Calculated properties

- Hf3SiC [Cmcm]: r2SCAN formation energy per atom -0.87 eV per atom
- Cu2CeTl2S4 [C2/m]: r2SCAN formation energy per atom -0.99 eV per atom
- vergasovaite (Cu3MoO9S): r2SCAN formation energy per atom -1.34 eV per atom
- Zr5Zn2Sb [I4/mcm]: r2SCAN formation energy per atom -0.42 eV per atom
- In3Ba8 [P-1]: r2SCAN formation energy per atom -0.38 eV per atom
- Ti6VTe2 [P-62m]: r2SCAN formation energy per atom -0.33 eV per atom
- AlGaZn [Amm2]: r2SCAN formation energy per atom 0.06 eV per atom
- In3Y7C2 [Cmmm]: r2SCAN formation energy per atom -0.64 eV per atom
- Au8Ag3Sr [R3m]: r2SCAN formation energy per atom -0.22 eV per atom
- Cs2O2F6 [P1]: r2SCAN formation energy per atom -1.24 eV per atom
- C9H12N4O2S [C2/m]: r²SCAN+rVV10 formation energy per atom -0.23 eV per atom
- Na3PmEr2S6 [C2/m]: r2SCAN formation energy per atom -2.13 eV per atom
- La2PdPtSn4 [Pm]: r2SCAN formation energy per atom -0.90 eV per atom
- CaMnO3 [Cmcm]: r²SCAN+U formation energy per atom -2.51 eV per atom; vs measured: CaMnO3 (Pnma): formation enthalpy -1238 kJ/mol (powder)
- Ce3CmZr4O14 [R-3m]: r²SCAN+U formation energy per atom -3.85 eV per atom
- Mo3Cu2YbO12 [P2_1/m]: r²SCAN+U formation energy per atom -1.96 eV per atom
- La5Ge3P [P63/mcm]: r2SCAN formation energy per atom -1.07 eV per atom
- Pu2Cs3Br9 [P-3m1]: r²SCAN+U formation energy per atom -2.04 eV per atom
- Nb2TaIn2S6 [R32]: r²SCAN+rVV10 formation energy per atom -1.10 eV per atom
- Tl2CsAsCl6 [R-3]: r²SCAN+rVV10 formation energy per atom -1.27 eV per atom
- Re3Ba5O15F [P6_3cm]: r2SCAN formation energy per atom -2.64 eV per atom
- CaHfZn2 [P4/mmm]: r2SCAN formation energy per atom -0.19 eV per atom
- MoTiSi [Pnma]: r2SCAN formation energy per atom -0.66 eV per atom
- Pu2CeBa3O9 [P-3m1]: r2SCAN formation energy per atom -3.33 eV per atom
- Ca5CuAu2 [Pbam]: r2SCAN formation energy per atom -0.45 eV per atom
- FeNi8 [I4/mmm]: r2SCAN formation energy per atom -0.06 eV per atom
- Pu2MgTl3S6 [C2/m]: r²SCAN+rVV10 formation energy per atom -1.35 eV per atom
- Pd3PtCu4 [P4/mmm]: r2SCAN formation energy per atom -0.12 eV per atom
- PuTe2O6 [P2_1/c]: r2SCAN formation energy per atom -1.89 eV per atom
- Ba2MgAl [Imm2]: r2SCAN formation energy per atom -0.09 eV per atom
- TlCsI4 [P2_1/c]: r²SCAN+rVV10 formation energy per atom -0.85 eV per atom
- Ta3Cr8Ga [P3m1]: r2SCAN formation energy per atom 0.12 eV per atom